{"compound": "B2 TiAu", "space_group": "Pm-3m", "lab value": "volume = 17.23 Å³/atom (diffraction)", "method": "DFT-PBEsol", "average volume per atom [Å³ per atom]": 16.7}
{"compound": "Hf2ZrTaW4Si4", "space_group": "Amm2, #38", "method": "DFT-PBEsol", "bulk modulus K [GPa]": 218}
{"compound": "AgBGeSe4", "space_group": "I-4, #82", "method": "MACE-MPA-0+D3(BJ) (machine-learned potential)", "remark": "without LO-TO splitting", "maximum zone-center phonon frequency (no LO-TO splitting) [cm-1]": 514}
{"compound": "Ta4MgC2As", "space_group": "P-6m2", "method": "hybrid DFT (HSE06)", "formation enthalpy [eV atom⁻¹]": -0.56}
{"compound": "NaAgIn2Se4", "space_group": "Ama2", "method": "MS0", "remark": "doubtful: it includes the strain energy of another functional's geometry", "formation enthalpy [eV atom⁻¹]": -0.58}
{"compound": "BaSr3O3", "space_group": "Imm2", "system": "+0.5% biaxial strain in the (001) plane", "method": "MACE-MPA-0 (machine-learned potential)", "E(ε) − E(0) [meV per atom]": 0.150, "average in-plane stress (σ_xx + σ_yy)/2 (tensile > 0) [GPa]": 0.164}
{"compound": "C18H16Cl2N4Pd", "space_group": "P-1, #2", "system": "at a pressure of 1.5 GPa", "method": "EV93", "remark": "doubtful", "m_e* [m_0]": 9.31}
{"compound": "β-TaNO", "system": "at a pressure of 20 GPa", "lab value": "TaNO (P21/c) at ambient pressure: volume = 10.76 Å³/atom (diffraction)", "method": "hybrid DFT (HSE06)", "average volume per atom [Å³ per atom]": 10.0}
{"compound": "Ba2ZnF6", "space_group": "I4/mmm, #139", "system": "(110)-plane biaxial strain: -1%", "method": "DFT-PBEsol", "m_e* [m_0]": 0.56}
{"compound": "FePt3Ni2", "space_group": "Cmmm", "method": "DFT-PBEsol", "net spin moment [Bohr magnetons per atom]": 0.93}
{"compound": "Ta2Mn3Al", "space_group": "P4/mmm, #123", "system": "(110)-plane biaxial strain: -2.4%", "method": "rMS-RPBEl", "average volume per atom [Å³ per atom]": 13.2}
{"compound": "Na3TaF8", "space_group": "C2/c", "system": "-1% biaxial strain in the (100) plane", "method": "GW (G0W0@PBE)", "calculated E_g (direct) [eV]": 9.094}
{"compound": "TiMoCo6", "space_group": "P-6m2, #187", "system": "at a pressure of 8 GPa", "method": "DFT (r2SCAN)", "unit-cell edge length a [angstrom]": 4.990, "c [angstrom]": 4.019, "density [g cm⁻³]": 9.532, "average nearest-neighbor distance [angstrom]": 2.421, "smallest first-neighbour distance of titanium [angstrom]": 2.495, "maximum distance from Ti to its first-shell neighbors [angstrom]": 2.510}
{"compound": "HfNbMn2", "space_group": "P4/mmm, #123", "method": "SevenNet-0 (machine-learned potential)", "remark": "without LO-TO splitting", "maximum zone-center phonon frequency (no LO-TO splitting) [cm-1]": 245}
{"compound": "YNiLi", "space_group": "Pmma", "method": "hybrid DFT (HSE06)", "calculated energy gap [eV]": 0.00}
{"compound": "Si2GeO6", "space_group": "C222, #21", "method": "DFT-PBEsol", "calculated energy gap [eV]": 4.59}